DFT results

- rhombohedral Li2MgSi2O6 (R-3): HSE06@PBE calculated bandgap 5.29 eV
- tetragonal ordered Zr0.5Ti0.5O2 (I-4m2), -3% (001) biaxial strain: PBE calculated lowest direct bandgap 2.710 eV [lab value: unstrained Zr0.5Ti0.5O2 (alloy, Pbcn): band gap 3.65 eV (diffuse reflectance at room temperature)]
- In2GaSe3, freestanding sheet, εxx = +1%, other strain components zero, x ∥ shortest lattice vector: WC CBM depth below vacuum 4.09 eV
- hexagonal Mg4AsCl5 (P-62m): SevenNet-l3i5 (machine-learned potential) heat of formation -1.50 eV/atom
- In3SbS2Se4 (Cm): PET-MAD-S 1.6+D3(BJ) (machine-learned potential) heat of formation -0.62 eV/atom
- tetragonal FeZn2F6 (P4_2/mnm): PBE+U atomic volume 12.4 Å^3/atom
- tetragonal ordered Al0.5In0.5N (P-4m2): PBEsol atomic volume 12.8 Å^3/atom
- InGaO3 (R-3), +3.6% biaxial strain in the (0001) plane: PBE εzz (z normal to the (0001) plane) -2.779 %
- tetragonal Ru3Co2Ni3 (P-4m2): PBEsol (remark: doubtful) net magnetization 0.44 μB per atom
- B1 PbS, initially R3m: PBE compression modulus 55 GPa [lab value: bulk modulus 52.9 GPa]
- trigonal ordered LiCl0.5Br0.5 (P3m1): r2SCAN (remark: without LO-TO splitting) top zone-centre optical mode 371 1/cm
- trigonal Ga2AlP2Sb (P3m1): PET-OMAD-S (machine-learned potential) heat of formation -0.29 eV/atom
- beta-GaAlO3: PBE0@PBE calculated lowest direct bandgap 5.761 eV [lab value: GaAlO3 (alloy, R-3c): band gap 6.45 eV (film, XPS energy-loss onset)]
- Mg6SeTe5 (Cm): HSEsol calculated lowest direct bandgap 2.987 eV
- InGaAlN3 (Cm): PBE (remark: doubtful) mean electronic dielectric constant ε∞ 6.442
- orthorhombic ordered Sc0.5In0.5N (Cmmm): PBEsol lattice constant a 6.467 Å, b-axis length 12.89 Å, unit-cell edge length c 4.569 Å, density 6.548 g cm⁻³, mean nearest-neighbour (NN) spacing 2.254 Å